First-principles data

A C atom (in CO2; bonded to 2 O, and to C of the surface) of reacted CO2 (turned into C2H3O2 (with CH3 from the slab, on Si)) on α-cristobalite SiO₂(101) with OSiMe3 and OH coverages of 2.4 and 2.4 nm⁻² (adsorbed at an areal density of 0.61/nm²) was studied in HSE06 ΔSCF on r²SCAN+rVV10 geometries (remark: not checked against measurements; one of several forms of this termination; other products may be lower; less sure, as electrons probably drifted into a level that the hole pulls down), where its core-level C 1s binding-energy shift (relative to C bonded to 2 O in gaseous CO2) equals -3.57 eV. In the lab, LuNi4P2 (P42/mnm) shows a = 7.047, c = 3.583 Å (powder X-ray diffraction). LuNi4P2 (P42/mnm) was studied in r²SCAN, where its lattice constant a equals 6.993 Å and its lattice constant c equals 3.545 Å.